Simulation summary

PBE0@PBE predicts that a (10-11)-oriented BaCd2P2 surface in P-3m1 (slab thickness = 3.4 Å) has a valence band maximum below the vacuum level of 4.6 eV.
Experimentally, Ni2Al3 (P-3m1) has a formation enthalpy of -67.5 kcal/mol, or -0.585 eV/atom (298 K). PBE gives δ-Ni2Al3 in P-3m1 a formation enthalpy of -0.6 eV atom⁻¹.
PBE+D3(BJ) gives a sheet of BiSbSe2I2 in Pmc21 (2 layers) an electron affinity χ of 4.6 eV.
PBE predicts that Co2TiSnO6 in R3 has a formation enthalpy of -1.6 eV atom⁻¹.
Experiment gives ZnTe (F-43m) a band gap of 2.26 eV. HSE06 predicts that ZnTe (zinc telluride) has a calculated band gap of 2.3 eV.
PBEsol gives a (11-20)-oriented HfVN2 surface in P-6m2 (slab thickness = 5.9 Å) an E_surf of 2.4 J m-2.
rVV10 gives MnSbS3 in R-3 a lattice parameter a of 6.438 angstrom and a cell parameter along the c axis of 17.68 angstrom.
PBE gives the (010) surface of TaVO5 in P21/m (9.3 Å film) a calculated direct band gap of 1.247 eV.